Calculated properties

We ran r²SCAN+D4 on CuAu-ordered GaInSb₂ (remark: doubtful: it includes the strain energy of another functional's geometry) and found that its formation energy is -0.2 eV per atom.
When ferroelectric NbLiO₃ is calculated with DFT (PBE) (remark: doubtful: it includes the strain energy of another functional's geometry), the formation energy is -2.6 eV per atom. Experiment gives NbLiO3 (R3c) a formation enthalpy of -1342 kJ/mol (rhombohedral, powder, 298 K, oxide melt solution calorimetry with thermochemical cycle).
When SnSi₂CGe₂ (Imm2) (under biaxial strain of -1.2% in the (010) plane) is calculated with DFT (PBE), the volume is 19 Å³ per atom.
We ran DFT (PBEsol) on TaVS5 (Pm) and found that its density of states within about 0.2 eV of the Fermi level is 0.493 states/eV per atom.
When L12 Ni3Mn (Pm-3m) is calculated with MS2, the density of states within about 0.2 eV of the Fermi level is 0.496 states/eV per atom, the mean Fermi velocity is 3.923 10⁵ m/s, the spin polarisation near the Fermi level is 27.77 % and the largest spin moment on one atom is 3.336 μB. In experiments on it, the ordered moment is 3.18 μB (for Mn, ordered alloy, average Mn moment).
When HfCr₂CN₂ (P3m1) is calculated with MACE-MPA-0 (machine-learned potential), the formation energy is -0.7 eV per atom.
We ran DFT (PBEsol) on PbAsO3 (Fm-3m) (at 8 GPa) (remark: without LO-TO splitting) and found that its highest zone-center phonon frequency is 634 cm⁻¹.
When 27R-SiC is calculated with AM05, the calculated smallest direct gap is 3.082 eV. When SiC (cubic, F-43m) is measured, the smallest direct gap is 6.0 eV (300 K).
We ran DFT (PBE) on Ta3W4Ag (Pm) (+1% uniaxial strain along [010]) and found that its longest distance from W to its first shell of neighbours is 3.343 Å and its mean transverse strain is -0.318 %.
We ran DFT (PBE) on Ni₃Ca₂Si₂ (Pmma) and found that its largest spin moment on one atom is 0.000 μB.
When Cd2Zn3Se4Te (Imm2) (+1.5% biaxial strain in the (001) plane) is calculated with HSEsol, the calculated smallest direct gap is 1.301 eV.
We ran GW (G0W0@PBE) on ScCuS2 (P3m1) and found that its calculated smallest direct gap is 2.594 eV. Experiment gives it a smallest direct gap of 2.3 eV (optical absorption).